rev-vdW-DF2 gives orthorhombic La4Ni3O10 [Cmce, orthorhombic] an a of 5.393 angstrom, a b-axis lattice constant of 27.729 angstrom and a length of lattice vector c of 5.467 angstrom. In experiments on it, a = 5.413, b = 27.96, c = 5.462 Å (diffraction, on the paper's own axes).

vdW-DF2 predicts that OsGe2 [C2/m, monoclinic] has an a of 9.369 angstrom, a b-axis lattice constant of 3.276 angstrom, a length of lattice vector c of 8.005 angstrom and an interaxial angle β of 119.31 °.

r2SCAN predicts that LaNi12B6 [Cmc2_1, orthorhombic] has an a of 9.541 angstrom, a b-axis lattice constant of 7.353 angstrom and a length of lattice vector c of 11.003 angstrom. In experiments on it, a = 9.598, b = 7.414, c = 11.075 Å (diffraction, on the paper's own axes).

vdW-DF-cx predicts that Cs4Ge(P2Se6)2 [Pca2_1, orthorhombic] has an a of 14.211 angstrom, a b-axis lattice constant of 7.492 angstrom and a length of lattice vector c of 24.486 angstrom. As measured, Cs4Ge(P2Se6)2 (Pca21) has a = 14.327, b = 7.62, c = 24.63 Å (293 K, diffraction, on the paper's own axes).

HSE06+D3 predicts that malayaite (CaSnSiO5) has an a of 6.631 angstrom, a b-axis lattice constant of 8.845 angstrom, a length of lattice vector c of 7.112 angstrom and an interaxial angle β of 113.33 °. Experimentally, it has a = 6.668 Å (X-ray diffraction, on the paper's own axes).

r2SCAN gives L12 Cu3Au [Pm-3m, cubic] an a of 3.732 angstrom. Experiment gives it a = 3.749 Å (simple cubic, cP4).

HSE06 predicts that Tl2SnS3 [C2/m, monoclinic] has an a of 24.442 angstrom, a b-axis lattice constant of 3.862 angstrom, a length of lattice vector c of 7.508 angstrom and an interaxial angle β of 92.08 °.

B3LYP gives CsInTe2 [C2/c, monoclinic] an a of 12.916 angstrom, a b-axis lattice constant of 12.916 angstrom, a length of lattice vector c of 18.597 angstrom and an interaxial angle β of 100.02 °.